Simulation summary

## Sb2O3(TeO3) (P21)
r2SCAN, static, by perturbation theory results
powder's static d: 3.66 pm/V
static d for like polarisations in the best direction: 5.54 pm/V

## RaPdAs2 (Cmcm)
PBEsol results
coherence length without defects: 1074 nm
product of λ and the phonons' mean square energy: 85 meV²
London penetration depth without defects: 68 nm
logarithmic mean energy of the phonons that couple: 10.8 meV

## half-Heusler TiIrSb (F4̄3m, #216)
r2SCAN results
hole mass in the heaviest direction: 0.92 mₑ
holes' distance to the next band at their edge: 0.00 eV
electrons' least distance to the next band, among the states near their edge: 0.50 eV
holes' least distance to the next band, among the states near their edge: 0.00 eV

## Th₂TlSb (R3̄m, #166)
anisotropic Eliashberg theory in PBEsol results
superconducting temperature by anisotropic Eliashberg theory: 0.0 K

## MgF2 (I41/amd)
r2SCAN+rVV10 results
volume: 11.8 Å³ per atom
measured: MgF2 (P42/mnm): volume = 10.87 Å³/atom (diffraction)

## V2O5 (Pna21)
r2SCAN, of the electrons alone, at long wavelengths results
refractive index: 2.303
birefringence: 0.293
measured: V2O5 (Pmmn): refractive index = 2.42

## Rb₃TbCl₆ (R3, #146)
r2SCAN results
density: 2.90 g/cm³
energy above competing phases: 25 meV/atom

## ThSnO₃ (P4/nmm, #129)
HSE06 results
calculated band gap: 2.69 eV

## BaSb₂O₆ (barium metaantimonate) (P3̄1m, #162)
r2SCAN+rVV10 results
remark: without LO-TO splitting
highest zone-center phonon: 665 cm⁻¹

## CsLaCdTe₃ (Cmcm, #63)
r2SCAN+rVV10 results
electron effective mass: 0.71 electron masses

## YbNi₂P₂ (I4/mmm, #139)
r2SCAN results
density: 8.54 g/cm³
energy above competing phases: -47 meV/atom
cohesive energy: 4.66 eV/atom
states at Fermi level: 0.54 per eV per atom

## YZrSCl₂ (C2/m, #12)
r2SCAN results
volume: 23.8 Å³ per atom

## NH₄Cl₃ (P4̄2m, #111)
optB86b-vdW results
volume: 16.3 Å³ per atom

## Mg₂VN₃ (Pna2₁, #33)
r2SCAN results
volume: 12.1 Å³ per atom

## Sr₂Ru₂Rh₃B₄ (Fmmm, #69)
r2SCAN results
logarithmic mean energy of the phonons that couple in r2SCAN: 22.2 meV
London penetration depth without defects in r2SCAN: 76 nm
coherence length without defects in r2SCAN: 128 nm
spread of the superconducting gap over the Fermi surface in r2SCAN: 83 %
product of λ and the phonons' mean square energy in r2SCAN: 610 meV²

## GaCr3S6 (R3)
r2SCAN results
largest atomic moment: 2.77 μB
magnetisation: 0.60 T
lead of parallel spins over the best other order: 20 meV per magnetic atom